Simulation summary

ScCuOTe in #25; SevenNet-l3i5 (machine-learned potential) (remark: without LO-TO splitting); highest Γ-point phonon frequency: 361 cm⁻¹
TiSnS4 in #10; SCAN (remark: doubtful: it includes the strain energy of another functional's geometry); ΔHf: -0.91 eV per atom
MgPb2S2Se in Imm2, -4.5% biaxial strain in the (001) plane; PET-OMat-S (machine-learned potential); average volume per atom: 23.8 Å^3/atom
NbW2MoS8 in #25, under biaxial strain of +1% in the (010) plane; r2SCAN+rVV10; DOS within ~0.4 eV of EF: 0.211 states/eV per atom
NiO in #131; MACE-MPA-0 (machine-learned potential); average volume per atom: 11.0 Å^3/atom [expt.: NiO (Fm-3m): volume = 9.11 Å³/atom (diffraction)]
CaNi2P2O8 in #147; PBE+U; maximum atom-resolved spin moment: 1.810 μ_B
HfZrGeSnO8 in #82; HSE06; calculated band gap: 5.26 eV
InGa3Se3S in #156, external pressure of 3 GPa; PET-OMat-S+D3(BJ) (machine-learned potential); average volume per atom: 23.0 Å^3/atom
CeAu4Si2 in #65, under biaxial strain of +3% in the (100) plane; PBE; unit-cell edge length a: 4.246 Å; unit-cell parameter b: 14.38 Å; length of lattice vector c: 4.501 Å; density: 11.89 g cm⁻³; mean nearest-neighbour distance: 2.601 Å; distance from silicon to the closest atom in its first coordination shell: 2.378 Å
WSiO4 in #119; PBE; average volume per atom: 11.0 Å^3/atom
gamma′-Ni3Al in #221; PBEsol; DOS within ~0.2 eV of EF: 0.908 states/eV per atom; average Fermi velocity: 2.375 10⁵ m/s; degree of spin polarisation around EF: -37.41 %; maximum atom-resolved spin moment: 0.240 μ_B [expt.: ordered moment = 0.075 μB (cubic Cu3Au type (L1_2), for Ni, magnetisation)]
GaAl2As3 in #156; MS2; orientationally averaged effective hole mass (harmonic average): 0.211 m_0
RbLaO2 in #166; PBEsol; orientationally averaged effective hole mass (harmonic average): 1.138 m_0
Pb3Sn2S2Se3 in R3m; PBE0 (remark: doubtful: the step to a band edge, which was taken from another method's bands, may not hold here); calculated band gap: 0.58 eV
TiNbVN3 in Imm2, +3% uniaxial strain along [100]; r2SCAN+rVV10 (remark: doubtful); average volume per atom: 9.9 Å^3/atom
CdTe in #194; revPBE; DOS within ~0.2 eV of EF: 0.193 states/eV per atom; average Fermi velocity: 4.044 10⁵ m/s; G_VRH: 6.19 GPa; Hill Young's modulus EH: 17.72 GPa; elastic modulus C11: 55.53 GPa; elastic modulus C12: 40.75 GPa [expt.: CdTe (F-43m): shear modulus = 14.2 GPa; CdTe (cubic, F-43m): Young's modulus = 36.52 GPa]
Ni3Cu3Sn2 in #166; MACE-MPA-0 (machine-learned potential) (remark: without LO-TO splitting); highest Γ-point phonon frequency: 201 cm⁻¹
Cu6GaPb in Pmm2, -1% uniaxial strain along [100]; PBEsol; average volume per atom: 13.6 Å^3/atom
InLiH2F2 in #160, external pressure of 2 GPa; PET-OMAD-S (machine-learned potential); average volume per atom: 10.6 Å^3/atom
YScGaN3 in #107; MACE-MPA-0 (machine-learned potential); average volume per atom: 12.8 Å^3/atom
Sr2ZrFeO6 in Fm-3m; PET-OMat-S (machine-learned potential); average volume per atom: 13.1 Å^3/atom
TiV2NbO8 in Pm, +3% uniaxial strain along [001], other dimensions held; LDA; calculated band gap: 0.00 eV
InScAl2N4 in #8; PET-OMAD-S (machine-learned potential); average volume per atom: 12.6 Å^3/atom
TiSi2O6 in #21; PET-OMat-S+D3(BJ) (machine-learned potential); average volume per atom: 15.8 Å^3/atom